Simulation summary

Calculations on monoclinic CuO (C2/c, monoclinic) with r2SCAN+D3 (remark: without LO-TO splitting) yield a highest zone-center phonon frequency of 624 cm⁻¹. Experimentally, it has a highest zone-centre phonon of 633.5 cm⁻¹ (monoclinic tenorite, powder, in situ Raman).